DFT results

GGA-PBEsol run on monoclinic barium strontium hafnium oxide BaSrHf3O8 (space group Cm, No. 8) finished: elastic Debye temperature = 333.6 K
GGA-PBEsol run on orthorhombic sodium tin hydride NaSnH (space group Ama2, No. 40) finished: elastic Debye temperature = 197.9 K
GGA-PBEsol run on monoclinic In2GaAsPSb (space group Cm, No. 8) finished: elastic Debye temperature = 258.6 K
GGA-PBEsol run on tetragonal Sc2Y intermetallic (space group I4/mmm, No. 139) finished: elastic Debye temperature = 283.2 K
GGA-PBEsol run on InAl3P2Bi2 (space group Amm2) finished: elastic Debye temperature = 251.1 K
MACE-MPA-0 (machine-learned potential) run on orthorhombic BiSbS2O2 (space group Cmcm, No. 63) finished: elastic Debye temperature = 265.1 K
PET-OMat-S (machine-learned potential) run on orthorhombic In2AlAs2Sb (space group Imm2, No. 44) finished: elastic Debye temperature = 245.5 K
GGA-PBEsol run on rhombohedral LaYSiSe (space group R3m, No. 160) finished: elastic Debye temperature = 286.6 K
GGA-PBEsol run on rhombohedral lanthanum indium sulfide LaInS2 (space group R3m, No. 160) finished: elastic Debye temperature = 196.8 K
PET-OMat-S (machine-learned potential) run on orthorhombic AlB3P2As2 (space group Cmm2, No. 35) finished: elastic Debye temperature = 629.9 K
GGA-PBEsol run on tetragonal manganese antimonide MnSb2 (space group I4/mcm, No. 140) finished: elastic Debye temperature = 238.5 K
GGA-PBEsol run on cubic MgZrRuRh intermetallic (space group F-43m, No. 216) finished: elastic Debye temperature = 394.0 K
GGA-PBEsol run on Ta2V4CN2 (space group C2) finished: elastic Debye temperature = 573.8 K
GGA-PBEsol run on hexagonal titanium tin carbide TiSn2C3 (space group P63mc, No. 186) finished: elastic Debye temperature = 452.8 K
GGA-PBEsol run on tetragonal Nb2IrPd intermetallic (space group P4/mmm, No. 123) finished: elastic Debye temperature = 379.4 K
Stillinger-Weber (force field) run on tetragonal Zn4Se2STe (space group I-42m, No. 121) finished: elastic Debye temperature = 297.4 K
GGA-PBEsol run on tetragonal Zn5OSe4 (space group I-4m2, No. 119) finished: elastic Debye temperature = 282.4 K
GGA-PBEsol run on TaZr3C2N2 (space group Cmmm) finished: elastic Debye temperature = 661.0 K
GGA-PBEsol run on monoclinic VTi3Si2Ge2 (space group Pm, No. 6) finished: elastic Debye temperature = 509.4 K
PET-OMAD-S (machine-learned potential) run on Ti3Al (space group Pmmn) finished: elastic Debye temperature = 481.2 K; vs experiment: Ti3Al (P63/mmc): Debye temperature = 495 K (polycrystal, calorimetric, specific heat)
GGA-PBEsol run on AgGe2SiP4 (space group Fmm2) finished: elastic Debye temperature = 354.4 K
PET-OMAD-S (machine-learned potential) run on Ga3BAsSb2P (space group Pm) finished: elastic Debye temperature = 313.7 K
GGA-PBEsol run on tetragonal Na2MgSiSe4 (space group I-42m, No. 121) finished: elastic Debye temperature = 219.9 K
GGA-PBEsol run on La6As2Se3S (space group C2) finished: elastic Debye temperature = 279.0 K